First-principles data

crystal, symmetry, case, lab value, functional, calculated energy band gap [eV]
BaZrO3, I4/mcm, +4.5% shear strain between [110] and [001], "unstrained BaZrO3 (perovskite, Pm-3m): band gap 5.0 eV (powder, optical spectroscopy)", PBE0, 5.28
Hf4AgGaN2, #187, -, -, DFT (LDA), 0.00
LaPtSb, F-43m, -, -, mBJ, 0.25
Na2MgHgF6, #146, uniaxial strain ε = +1% along [1-100], -, hybrid DFT (HSE06), 5.01
ZnMoN2, P63/mmc, -, -, hybrid DFT (HSE06), 0.99
Zn2PtAg, #123, -, -, HISS+SOC, 0.00
ScCdNi4, #216, uniaxial strain ε = -1% along [001], -, DFT (PBEsol), 0.00
ordered Cd0.2Hg0.8Te, #82, -, "Cd0.2Hg0.8Te (alloy, F-43m): band gap 0.16 eV (298 K, optical absorption)", DFT (LDA), 0.00
Rh3MgIn2, #164, -, -, WC, 0.00
Ba2Hg3Ga, #25, -, -, AM05, 0.00
In4PAs3, I-42m, -, -, hybrid DFT (HSE06), 0.60
MgCdSSe, P3m1, -, -, HSE06@PBE, 2.66